1. InGaTiO5 (Pnma): r2SCAN+U net spin moment 0.0 μB per atom
2. ScHf2O6 (P-62m): PBEsol modulus of rigidity (G) 87 GPa, modulus of elasticity 235 GPa
3. PCl5(201) surface (P4/nmm): r2SCAN+rVV10 surface energy γ 0.2 J/m^2
4. MgTi2V2N5 (C2/m): r2SCAN net spin moment 0.0 μB per atom
5. V3O5 (Cmcm): r2SCAN+U atomic volume 11 Å^3/atom; vs experiment: V3O5 (C2/c): volume 10.17 Å³/atom (diffraction)
6. Co2PdZn2 (I4/mmm), double counting: fixed, bands: r2scan, kelvin: 600: r2SCAN+DMFT at 600 K with a fixed double counting, paramagnetic charge gap of the paramagnetic DMFT solution 0.0 eV, largest long-lived local moment of the paramagnet along a single axis from dynamical mean-field theory 0.60 μ_B, largest DMFT instantaneous local moment m_inst along the spin quantisation axis 1.47 μ_B
7. Sc2Cr3S12 (P321): r2SCAN formation enthalpy -0.9 eV per atom
8. Mg2ZnO3 (Immm): r2SCAN modulus of rigidity (G) 110 GPa, modulus of elasticity 274 GPa